Calculated properties

PET-OMAD-S (machine-learned potential) predicts that In3Ga2N5 [C2/m] (remark: without LO-TO splitting) has a highest optical phonon frequency at Γ of 568 cm^-1.
DFT (r2SCAN) gives hexagonal TaWN₂ [P-6m2] (-1.2% isotropic strain within the (0001) plane) (remark: without LO-TO splitting) a highest optical phonon frequency at Γ of 554 cm^-1.
PET-OMAD-S+D3(BJ) (machine-learned potential) gives Hf2ZrS5Se [P3m1] (remark: without LO-TO splitting) a highest optical phonon frequency at Γ of 353 cm^-1.
PET-OMAD-S (machine-learned potential) gives orthorhombic Hg₅BeSe₅Te [Pmm2] (remark: without LO-TO splitting) a highest optical phonon frequency at Γ of 438 cm^-1.
DFT (PBEsol) gives tetragonal V₃NbCo₂ [P4/mmm] (remark: without LO-TO splitting) a highest optical phonon frequency at Γ of 280 cm^-1.
SevenNet-0 (machine-learned potential) gives FeRh2Ge [Fm-3m] (remark: without LO-TO splitting) a highest optical phonon frequency at Γ of 209 cm^-1.
N12 gives AuIn3P2Te2 [P-4m2] (remark: without LO-TO splitting) a highest optical phonon frequency at Γ of 303 cm^-1.
DFT (PBEsol) gives trigonal Mg₂Zn₄SeTe₅ [P3m1] (remark: without LO-TO splitting) a highest optical phonon frequency at Γ of 298 cm^-1.
CHGNet 0.3.0 (machine-learned potential) predicts that trigonal Ba₃OsSb₂O₆ [P-3m1] (remark: without LO-TO splitting) has a highest optical phonon frequency at Γ of 469 cm^-1.
DFT (LDA) predicts that orthorhombic Cl [Cmce] (at 3 GPa) (remark: without LO-TO splitting) has a highest optical phonon frequency at Γ of 449 cm^-1. When Cl (Cmce) at ambient pressure is measured, the highest zone-centre phonon is 539 cm⁻¹ (Raman spectroscopy).
PET-OMat-S (machine-learned potential) predicts that orthorhombic Pb₂SnSeTe₂ [Immm] (remark: without LO-TO splitting) has a highest optical phonon frequency at Γ of 116 cm^-1.
PET-OMat-S+D3(BJ) (machine-learned potential) predicts that orthorhombic C₅H₅BrClN [Pca2₁] (at 1.5 GPa) (remark: doubtful: it relaxed to a cell whose proportions differ from the given one's by over 8%; without LO-TO splitting) has a highest optical phonon frequency at Γ of 3187 cm^-1.
PET-OMAD-S (machine-learned potential) predicts that Ca4N2HCl [R-3m] (remark: without LO-TO splitting) has a highest optical phonon frequency at Γ of 813 cm^-1.
SevenNet-0 (machine-learned potential) gives rhombohedral GeMg₃O₄ [R-3m] (remark: without LO-TO splitting) a highest optical phonon frequency at Γ of 577 cm^-1.
DFT (PBEsol) gives tetragonal GdBi₂O₄Cl [P4/mmm] (-1% isotropic strain within the (001) plane) (remark: without LO-TO splitting) a highest optical phonon frequency at Γ of 534 cm^-1.
rVV10 gives monoclinic CF₂OS [P2₁/c] (remark: without LO-TO splitting) a highest optical phonon frequency at Γ of 1769 cm^-1.
PET-OMAD-S (machine-learned potential) gives rhombohedral NbV₂C₂ [R-3m] (remark: without LO-TO splitting) a highest optical phonon frequency at Γ of 640 cm^-1.
DFT (LDA) predicts that cubic Hf₃GaC [Pm-3m] (remark: without LO-TO splitting) has a highest optical phonon frequency at Γ of 649 cm^-1.
PET-OMat-S (machine-learned potential) gives rhombohedral TaW₆Al [R-3m] (remark: without LO-TO splitting) a highest optical phonon frequency at Γ of 302 cm^-1.
MACE-MPA-0 (machine-learned potential) predicts that rhombohedral CoNi₂In₄ [R-3m] (remark: without LO-TO splitting) has a highest optical phonon frequency at Γ of 214 cm^-1.
PET-OMat-S (machine-learned potential) gives monoclinic LuSc₅SiSe₃S₂ [Cm] (remark: without LO-TO splitting) a highest optical phonon frequency at Γ of 378 cm^-1.
DFT (PBEsol) gives orthorhombic NbWAl₂Rh₂ [Imm2] (remark: without LO-TO splitting) a highest optical phonon frequency at Γ of 541 cm^-1.
SevenNet-l3i5 (machine-learned potential) gives tetragonal Mg₃BN₃ [P4/mmm] (remark: without LO-TO splitting) a highest optical phonon frequency at Γ of 1774 cm^-1.
PET-OMat-S (machine-learned potential) gives orthorhombic La₃Pd₂Ge₂ [Immm] (remark: without LO-TO splitting) a highest optical phonon frequency at Γ of 189 cm^-1.
DFT (PBEsol) gives tetragonal W₂RuCu [P4/mmm] (remark: without LO-TO splitting) a highest optical phonon frequency at Γ of 227 cm^-1.
PET-OMat-S (machine-learned potential) gives hexagonal Co₃Pd [P-6m2] (remark: without LO-TO splitting) a highest optical phonon frequency at Γ of 279 cm^-1.
DFT (PBEsol) gives YNi4Ga2Al [R-3m] (remark: without LO-TO splitting) a highest optical phonon frequency at Γ of 404 cm^-1.
PET-OMat-S (machine-learned potential) gives monoclinic Sr₃Al₂Sn₄ [C2/m] (remark: without LO-TO splitting) a highest optical phonon frequency at Γ of 231 cm^-1.
SevenNet-l3i5 (machine-learned potential) gives SnBiSe2 [P21/m] (remark: doubtful: it relaxed to a cell whose proportions differ from the given one's by over 8%; without LO-TO splitting) a highest optical phonon frequency at Γ of 114 cm^-1.
DFT (PBEsol) gives PbB2O4 [Cccm] (remark: without LO-TO splitting) a highest optical phonon frequency at Γ of 1214 cm^-1.
DFT (r2SCAN) predicts that monoclinic Au₄Ag₂In₃ [C2/m] (remark: without LO-TO splitting) has a highest optical phonon frequency at Γ of 163 cm^-1.
PET-OMat-S (machine-learned potential) predicts that monoclinic CoNiHf₃Si₄ [Cm] (remark: without LO-TO splitting) has a highest optical phonon frequency at Γ of 438 cm^-1.